Calculated properties

| formula | symmetry | method | static dielectric constant κ | measured |
|---|---|---|---|---|
| KO3Cl phase II | R3m | DFT (r2SCAN) | 5.3 | KO3Cl (P21/m): static permittivity = 5.1 (295 K, dielectric measurement at 2 MHz) |